DFT results

With HSE06 hybrid DFT, we obtain for Tl3BiNp2O9 (P-3m1) a theoretical minimum direct energy gap of 2.70 eV.
Calculations on Rb2Zn(N3)4 (Pca2_1) with HSE06 hybrid DFT yield a theoretical minimum direct energy gap of 5.27 eV and a theoretical band gap with SOC of 5.27 eV.
With HSE06 hybrid DFT, we obtain for Sr2WO5 (C2/c) a theoretical minimum direct energy gap of 4.17 eV, a theoretical band gap with SOC of 3.82 eV and a theoretical direct band gap with SOC of 4.13 eV. In experiments on Sr2WO5 (Pna21), the band gap is 4.0 eV (powder, UV-vis diffuse reflectance).
With HSE06 hybrid DFT, we obtain for NaSr4F10 (C2/m) a theoretical minimum direct energy gap of 3.44 eV.
With HSE06 hybrid DFT, we obtain for LaErO3 (Pnma) (remark: 4f levels left out) a theoretical minimum direct energy gap of 6.40 eV.
Calculations on C10H12N2 (P2_1/c) with HSE06 hybrid DFT yield a theoretical minimum direct energy gap of 5.03 eV and a theoretical band gap with SOC of 5.03 eV.
Calculations on Ba2GdBiO6 (C2/m) with r2SCAN meta-GGA yield a theoretical minimum direct energy gap of 2.62 eV and a theoretical band gap with SOC of 2.54 eV.
Calculations on CaCl2F2 (C2/m) with HSE06 hybrid DFT yield a theoretical minimum direct energy gap of 4.27 eV and a theoretical band gap with SOC of 4.26 eV.
With r2SCAN+U, we obtain for MnIn(BF4)F2 (C2) a theoretical minimum direct energy gap of 3.97 eV.
Calculations on Cs2RbMn2F7 (I4/mmm) with r2SCAN+U yield a theoretical minimum direct energy gap of 4.41 eV.
With r2SCAN meta-GGA, we obtain for LiNpTi2O8 (C2/m) a theoretical minimum direct energy gap of 0.96 eV and a theoretical band gap with SOC of 0.73 eV.
Calculations on Cs3KOBr2 (Immm) with HSE06 hybrid DFT yield a theoretical minimum direct energy gap of 1.83 eV and a theoretical band gap with SOC of 1.83 eV.
Calculations on TlCu2F4 (C2/c) with HSE06 hybrid DFT yield a theoretical minimum direct energy gap of 0.22 eV.
Calculations on Rb3Pm2TmTe6 (C2/m) with r2SCAN+rVV10 (remark: 4f levels left out) yield a theoretical minimum direct energy gap of 2.12 eV.
With HSE06 hybrid DFT, we obtain for Ga2TeSeS (Cc) a theoretical minimum direct energy gap of 2.38 eV, a theoretical band gap with SOC of 2.21 eV and a theoretical direct band gap with SOC of 2.21 eV.
With HSE06 hybrid DFT, we obtain for Ni2P5O16 (P2/c) a theoretical minimum direct energy gap of 0.30 eV.
Calculations on Ba5Y8Co4O21 (I4/m) with HSE06 hybrid DFT yield a theoretical minimum direct energy gap of 3.56 eV.
Calculations on InPO4·H2O (P-1) with GW (G₀W₀@r2SCAN) yield a theoretical minimum direct energy gap of 7.02 eV, a QP renormalization factor Z_VBM of 0.80, a spectral weight of the quasiparticle peak at the CBM of 0.86, a theoretical band gap with SOC of 6.87 eV and a theoretical direct band gap with SOC of 7.02 eV.
With HSE06 hybrid DFT, we obtain for MoTe2O7 (P2_1/c) a theoretical minimum direct energy gap of 4.10 eV, a theoretical band gap with SOC of 4.02 eV and a theoretical direct band gap with SOC of 4.08 eV.
With HSE06 hybrid DFT, we obtain for LiIn2AsSe2 (I-4m2) a theoretical minimum direct energy gap of 1.46 eV, a theoretical band gap with SOC of 1.34 eV and a theoretical direct band gap with SOC of 1.34 eV.
Calculations on Rb3Ca2CdF9 (P-3m1) with r2SCAN meta-GGA yield a theoretical minimum direct energy gap of 6.30 eV.
With HSE06 hybrid DFT, we obtain for Li3PaBr2Cl6 (C2/m) a theoretical minimum direct energy gap of 2.61 eV, a theoretical band gap with SOC of 2.37 eV and a theoretical direct band gap with SOC of 2.37 eV.
Calculations on Sr2InPbP (P2_1/m) with HSE06 hybrid DFT yield a theoretical minimum direct energy gap of 0.55 eV and a theoretical band gap with SOC of 0.00 eV.
Calculations on Ca4PdO6 (R-3c) with HSE06 hybrid DFT yield a theoretical minimum direct energy gap of 3.59 eV and a theoretical band gap with SOC of 3.58 eV.
Calculations on BaReO4 (I4_1/a) with HSE06 hybrid DFT yield a theoretical minimum direct energy gap of 2.04 eV.
Calculations on K2YPuTe4 (P2/m) with HSE06 hybrid DFT yield a theoretical minimum direct energy gap of 1.94 eV.
With r2SCAN meta-GGA, we obtain for LiPtRhO4 (Imma) a theoretical minimum direct energy gap of 1.45 eV and a theoretical band gap with SOC of 1.50 eV.
With HSE06 hybrid DFT, we obtain for Sr8AuAs5 (I-4) a theoretical minimum direct energy gap of 1.63 eV, a theoretical band gap with SOC of 1.22 eV and a theoretical direct band gap with SOC of 1.41 eV.
With HSE06 hybrid DFT, we obtain for MnAlCl6 (C2) a theoretical minimum direct energy gap of 1.54 eV.
With HSE06 hybrid DFT, we obtain for RbFeMo2O8 (P-3) a theoretical minimum direct energy gap of 3.97 eV.
With r2SCAN meta-GGA, we obtain for Na2TmReN4 (Pmn2_1) (remark: 4f levels left out) a theoretical minimum direct energy gap of 3.01 eV, a theoretical band gap with SOC of 2.90 eV and a theoretical direct band gap with SOC of 2.94 eV.
Calculations on Ba3Ge2P4 (C2/c) with HSE06 hybrid DFT yield a theoretical minimum direct energy gap of 1.43 eV and a theoretical band gap with SOC of 1.14 eV.